Calculated properties

compound, space group, case, method, remark, result, observed
hexagonal SrMg₃Cd₂, "P6/mmm, #191", compare: mixture, GGA-PBEsol, -, V_PBEsol 25.50 Å³/atom; E_f (PBEsol) -0.186 eV atom⁻¹, -
monoclinic NiGeO₃, "P2₁/c, #14", compare: mixture, GGA-PBEsol, -, V_PBEsol 10.93 Å³/atom; E_f (PBEsol) -1.247 eV atom⁻¹; largest atomic magnetic moment calculated with the PBEsol functional 1.54 Bohr magnetons, -
Be2TeSe, I-42d, compare: mixture, GGA-PBEsol, -, V_PBEsol 19.32 Å³/atom; E_f (PBEsol) -0.553 eV atom⁻¹, -
cubic In₃S₄, "Fd-3m, #227", compare: mixture, GGA-PBEsol, -, V_PBEsol 23.71 Å³/atom; E_f (PBEsol) -0.525 eV atom⁻¹, volume 22.02 Å³/atom (diffraction)
orthorhombic BeO, "Pnma, #62", compare: structure, GGA-PBEsol, -, V_PBEsol 7.09 Å³/atom; E_f (PBEsol) -2.762 eV atom⁻¹, "BeO (P63mc): volume 6.90 Å³/atom (diffraction), formation enthalpy -611 kJ/mol (from combustion enthalpy of the element)"
CaNbN2, R-3m, compare: mixture, GGA-PBEsol, -, V_PBEsol 11.83 Å³/atom; E_f (PBEsol) -1.332 eV atom⁻¹, -
monoclinic Sr₇LaPt₂, "C2, #5", compare: mixture, GGA-PBEsol, -, V_PBEsol 42.54 Å³/atom; E_f (PBEsol) -0.397 eV atom⁻¹, -
cubic SmPd₂Bi, "Fm-3m, #225", compare: mixture, GGA-PBEsol, 4f levels left out, V_PBEsol 20.46 Å³/atom; E_f (PBEsol) -0.731 eV atom⁻¹, -
rhombohedral SiO₂, "R-3c, #167", compare: structure, GGA-PBEsol, -, V_PBEsol 11.79 Å³/atom; E_f (PBEsol) -2.812 eV atom⁻¹, "SiO2 (P3221): volume 12.58 Å³/atom (298 K, diffraction), formation enthalpy -910.6 kJ/mol (298.15 K, CODATA key value)"
tetragonal Hf₂ZnGe₂As₂, "P-4m2, #115", compare: mixture, GGA-PBEsol, -, V_PBEsol 18.19 Å³/atom; E_f (PBEsol) -0.591 eV atom⁻¹, -
ZnMn4N5, I4/m, compare: mixture, GGA-PBEsol, -, V_PBEsol 8.77 Å³/atom; E_f (PBEsol) -0.183 eV atom⁻¹; largest atomic magnetic moment calculated with the PBEsol functional 2.71 Bohr magnetons, -
tetragonal In₅Pb₂Te₂, "P4/nmm, #129", compare: mixture, GGA-PBEsol, -, V_PBEsol 29.38 Å³/atom; E_f (PBEsol) -0.127 eV atom⁻¹, -
tetragonal Li₂AuTaTe₄, "P-42m, #111", compare: mixture, GGA-PBEsol, -, V_PBEsol 32.33 Å³/atom; E_f (PBEsol) -0.456 eV atom⁻¹, -
tetragonal LaNiC, "P4₂/mmc, #131", compare: mixture, GGA-PBEsol, -, V_PBEsol 16.79 Å³/atom; E_f (PBEsol) -0.268 eV atom⁻¹, -
WNi4, I4/m, compare: elements, GGA-PBEsol, -, V_PBEsol 11.27 Å³/atom; E_f (PBEsol) -0.133 eV atom⁻¹, volume 11.67 Å³/atom (diffraction)
cubic La₄InS₃, "Pm-3m, #221", compare: mixture, GGA-PBEsol, -, V_PBEsol 26.86 Å³/atom; E_f (PBEsol) -1.688 eV atom⁻¹, -